- NiMn (R-3m): PBEsol (remark: doubtful) volume 10.3 Å³ per atom [measured: NiMn (P4/mmm): volume = 11.89 Å³/atom (diffraction)]
- TiGe₃O₈ (C2/m, No. 12), +2% biaxial strain parallel to (010): PBEsol volume 9.9 Å³ per atom
- Ti₃Pt₃GeSi₂ (P6̄2m, No. 189), +2% biaxial strain parallel to (0001): r²SCAN volume 15.5 Å³ per atom
- potassium copper manganese sulfide KCu₃MnS₄ (P4̄3m, No. 215): MACE-MPA-0 (machine-learned potential) volume 21.2 Å³ per atom
- NbSiC₂ (P3m1, No. 156): PBE volume 12.4 Å³ per atom
- Cs2TeI6 (Fm-3m): SevenNet-0+D3(BJ) (machine-learned potential) volume 44.0 Å³ per atom
- sodium lithium tantalum selenide NaLiTa₂Se₆ (R32, No. 155): SevenNet-l3i5+D3(BJ) (machine-learned potential) volume 23.0 Å³ per atom
- Ni2SbBr (P-6m2), at 10 GPa: SevenNet-l3i5 (machine-learned potential) volume 15.9 Å³ per atom
- Li3NbS4 (P-43m): PBEsol volume 27.1 Å³ per atom
- zincblende gallium phosphide: PET-OMat-S (machine-learned potential) volume 20.9 Å³ per atom [measured: volume = 20.24 Å³/atom (diffraction)]
- MoNiSi (F-43m): PBE volume 14.7 Å³ per atom
- PdAg₂Cu₃Sn₂ intermetallic (Pm, No. 6), under uniaxial strain of -0.8% in the [100] direction: PBE volume 16.5 Å³ per atom